{"compound": "rhombohedral ScInGa2O6", "space_group": "R3, rhombohedral", "system": "-0.75% biaxial strain in the (0001) plane", "method": "HSEsol", "calculated Eg^dir [eV]": 4.612}
{"compound": "Al2Se3", "space_group": "R3", "system": "+2.25% biaxial strain in the (0001) plane, other dimensions held", "method": "PBE0@PBE", "calculated Eg^dir [eV]": 2.531, "lab value": "unstrained Al2Se3 (wurtzite, P63mc): band gap 3.1 eV (298 K)"}
{"compound": "monoclinic PbGe2SiO8", "space_group": "C2, monoclinic", "system": "+1% uniaxial strain along [100]", "method": "revTPSS", "calculated Eg^dir [eV]": 1.839}
{"compound": "Mo2S3Se", "space_group": "P3m1", "system": "+1% uniaxial strain along [11-20], other dimensions held", "method": "HSE06@PBE", "calculated Eg^dir [eV]": 1.882}
{"compound": "Sn2SSe3", "space_group": "P-3m1", "method": "PBE0@PBE", "calculated Eg^dir [eV]": 2.109}
{"compound": "RbKCa2F6", "space_group": "Fm-3m", "system": "+2% uniaxial strain along [001]", "method": "r²SCAN", "calculated Eg^dir [eV]": 7.151}
{"compound": "SnZr2SiO8", "space_group": "P-42m", "system": "at 7.5 GPa", "method": "PBEsol", "calculated Eg^dir [eV]": 2.910}
{"compound": "MoSeTe", "space_group": "P3m1", "system": "+1.5% biaxial strain in the (0001) plane, other dimensions held", "method": "rev-vdW-DF2", "remark": "doubtful: the gap is so narrow that the bands may be crossed or inverted", "calculated Eg^dir [eV]": 0.159}
{"compound": "trigonal W3MoS2Se6", "space_group": "P3m1, trigonal", "method": "LDA", "calculated Eg^dir [eV]": 0.747}
{"compound": "hexagonal YAuO2", "space_group": "P63/mmc, hexagonal", "system": "+1.5% biaxial strain in the (0001) plane", "method": "HSE06@PBE", "calculated Eg^dir [eV]": 3.549}
{"compound": "trigonal Cu2InAlO4", "space_group": "P-3m1, trigonal", "method": "HSEsol", "calculated Eg^dir [eV]": 3.298}
{"compound": "Li5NCl2", "space_group": "R-3m", "system": "+1.5% uniaxial strain along [1-100]", "method": "HSE06", "calculated Eg^dir [eV]": 3.160}
{"compound": "monoclinic YAl2InN4", "space_group": "P2/m, monoclinic", "system": "on the lattice of YSc2InN4", "method": "PBE", "calculated Eg^dir [eV]": 0.616}
{"compound": "Sr2ZrO4", "space_group": "Pbam", "system": "+1% biaxial strain in the (010) plane", "method": "PBE", "calculated Eg^dir [eV]": 3.461}
{"compound": "monoclinic Li2TaNbO6", "space_group": "C2/m, monoclinic", "system": "-2.4% uniaxial strain along [100]", "method": "HSE06@PBE", "calculated Eg^dir [eV]": 5.745}
{"compound": "rhombohedral Sc3GaO6", "space_group": "R3, rhombohedral", "system": "on the lattice of In3GaO6", "method": "mBJ", "calculated Eg^dir [eV]": 5.276}
{"compound": "CuAu-ordered GaAlN2", "method": "PBE", "calculated Eg^dir [eV]": 2.666}
{"compound": "chalcopyrite BeSiN2", "system": "+1.6% uniaxial strain along [001], other dimensions held", "method": "HSE06@PBE", "calculated Eg^dir [eV]": 4.964}
{"compound": "4H-SiC", "system": "+2% biaxial strain in the (11-20) plane", "method": "PBE", "calculated Eg^dir [eV]": 3.144, "lab value": "unstrained SiC (3C, F-43m): smallest direct gap 6.0 eV (298 K)"}
{"compound": "SnBiInTe4", "system": "two-dimensional structure", "method": "HSE06@PBE", "calculated Eg^dir [eV]": 1.009}
{"compound": "zinc-blende SiGe", "method": "GW (G0W0@PBE)", "calculated Eg^dir [eV]": 2.234}
{"compound": "monoclinic Pb7S5Te2", "space_group": "C2/m, monoclinic", "system": "+1.5% uniaxial strain along [010], other dimensions held", "method": "PBEsol", "calculated Eg^dir [eV]": 0.273}
{"compound": "Zr3TiSe8", "space_group": "Pmm2", "method": "HSE03", "calculated Eg^dir [eV]": 1.084}
{"compound": "hexagonal In2SeS", "space_group": "P-6m2, hexagonal", "method": "PBE+D3(BJ)", "calculated Eg^dir [eV]": 0.510}
{"compound": "cubic Si5Ge3", "space_group": "P-43m, cubic", "system": "-0.75% uniaxial strain along [110]", "method": "GW (G0W0@PBEsol)", "calculated Eg^dir [eV]": 0.802}
{"compound": "orthorhombic K2AgNbS4", "space_group": "Fddd, orthorhombic", "method": "revPBE", "calculated Eg^dir [eV]": 2.220}
{"compound": "SnSO4", "system": "sheet, -1% biaxial strain in its plane", "method": "HSE06@PBE", "calculated Eg^dir [eV]": 5.549}
{"compound": "Cu5FBr4", "space_group": "I4/mmm", "system": "at 6 GPa", "method": "r²SCAN", "remark": "doubtful: the gap is so narrow that the bands may be crossed or inverted", "calculated Eg^dir [eV]": 0.936}
{"compound": "monoclinic Mg4SnSiO8", "space_group": "P2/m, monoclinic", "system": "at 6 GPa", "method": "HSE06@PBE", "calculated Eg^dir [eV]": 5.410}
{"compound": "monoclinic Au2BiSbS4", "space_group": "Cc, monoclinic", "system": "+1.5% uniaxial strain along [001]", "method": "HSE06", "remark": "doubtful: the cell may not be fully relaxed", "calculated Eg^dir [eV]": 2.347}
{"compound": "orthorhombic ZrSi2O6", "space_group": "C222, orthorhombic", "system": "+1.2% biaxial strain in the (001) plane", "method": "PBEsol", "calculated Eg^dir [eV]": 5.287}
{"compound": "AlN", "space_group": "P63/mmc", "method": "B3LYP", "calculated Eg^dir [eV]": 6.844, "lab value": "AlN (F-43m): smallest direct gap 5.93 eV (film, spectroscopic ellipsometry)"}